Calculated properties

Zr<sub>3</sub>CN<sub>2</sub> in Immm by PBE -> cell volume per atom 12.5 Å3/atom
In2SeS in P-3m1 by LDA -> cell volume per atom 27.0 Å3/atom
Hf<sub>2</sub>TiC<sub>3</sub> in Immm by PBEsol -> cell volume per atom 11.5 Å3/atom
ordered W<sub>0.5</sub>Mo<sub>0.5</sub>N in P3m1 by LDA -> cell volume per atom 9.7 Å3/atom
ordered In<sub>0.125</sub>Ga<sub>0.625</sub>Al<sub>0.25</sub>As in Pm by PBEsol -> cell volume per atom 23.4 Å3/atom
ordered AlIn<sub>0.5</sub>Ga<sub>1.5</sub>As<sub>2</sub>N in Cm by PBEsol -> cell volume per atom 18.7 Å3/atom
Cd<sub>12</sub>S<sub>9</sub>Te<sub>2</sub>Se in P31m by r²SCAN -> cell volume per atom 27.2 Å3/atom
CaV<sub>2</sub>O<sub>6</sub> in C2/m by PBE -> cell volume per atom 15.7 Å3/atom
CuAlNCl in P3m1 by SevenNet-l3i5+D3(BJ) (machine-learned potential) -> cell volume per atom 13.7 Å3/atom
Zr<sub>2</sub>CSi in Pmc2<sub>1</sub> by MACE-MPA-0 (machine-learned potential) -> cell volume per atom 14.7 Å3/atom
Mg<sub>3</sub>SeO<sub>6</sub> in R-3 by PBEsol -> cell volume per atom 10.3 Å3/atom
MoGeSi in I4mm by LDA -> cell volume per atom 13.9 Å3/atom
vacancy-ordered double perovskite Rb2TeCl6 in Fm-3m by r²SCAN -> cell volume per atom 30.2 Å3/atom [experiment: volume = 29.66 Å³/atom (diffraction)]
Ga<sub>2</sub>BSbAs<sub>2</sub> in P3m1 by PET-OMAD-S+D3(BJ) (machine-learned potential) -> cell volume per atom 20.4 Å3/atom
RuNiGeSi in P21 by PBE -> cell volume per atom 13.1 Å3/atom
rock salt LaP by PET-OMAD-S (machine-learned potential) -> cell volume per atom 26.9 Å3/atom [experiment: volume = 27.18 Å³/atom (diffraction)]
PdSeS in Pca2<sub>1</sub> by PBEsol -> cell volume per atom 19.6 Å3/atom
Sc2GaAl3N6 in C2/m by PBE -> cell volume per atom 9.8 Å3/atom
ordered Mg<sub>0.5</sub>Zn<sub>0.5</sub>GeO<sub>3</sub> in R3 by PBEsol -> cell volume per atom 9.9 Å3/atom
SnGe<sub>2</sub> in Cm by GFN1-xTB (tight binding) -> cell volume per atom 26.9 Å3/atom
HfGeO<sub>4</sub> in P2/c by PBE -> cell volume per atom 12.5 Å3/atom [experiment: HfGeO4 (I41/a): volume = 10.34 Å³/atom (diffraction)]
ordered In<sub>0.375</sub>Ga<sub>0.375</sub>Al<sub>0.25</sub>P in C2 by PBE -> cell volume per atom 22.8 Å3/atom
CoAuSi2 in Pmn21 by PET-OMat-S (machine-learned potential) -> cell volume per atom 14.4 Å3/atom
MnCuIn<sub>4</sub> in I422 by PBEsol (remark: not the ground state) -> cell volume per atom 19.6 Å3/atom